{"formula": "marcasite-type ruthenium diphosphide", "xc": "PET-MAD-S 1.6 (machine-learned potential)", "polycrystalline shear modulus in the Voigt-Reuss-Hill approximation [GPa]": 122.0, "E_VRH [GPa]": 281.5, "isotropic Poisson ratio (VRH)": 0.153, "longitudinal wave velocity of the polycrystalline aggregate [km/s]": 6.954, "speed of sound (shear waves, polycrystal) [km/s]": 4.450, "elastic-constant Debye temperature T_D [K]": 595.0}
{"formula": "LiCaP", "sg": "P-62m", "case": "+2% biaxial strain in the (0001) plane", "xc": "DFT-LDA", "CBM effective mass [mₑ]": 0.36}
{"formula": "Ta2MoC3", "sg": "C2/m", "case": "+1.5% uniaxial strain along [001]", "xc": "r2SCAN meta-GGA", "a-axis length [Å]": 13.66, "b-axis length [Å]": 3.124, "lattice parameter c [Å]": 6.357, "density ρ [g/cc]": 12.43, "avg. NN distance r_NN [Å]": 2.194, "shortest Ta–X distance (X in the first shell) [Å]": 2.180}
{"formula": "cubic antiperovskite Ca3NBi", "xc": "DFT (PBEsol)", "atomic volume [A^3/atom]": 22.8, "expt.": "volume = 23.36 Å³/atom (diffraction)"}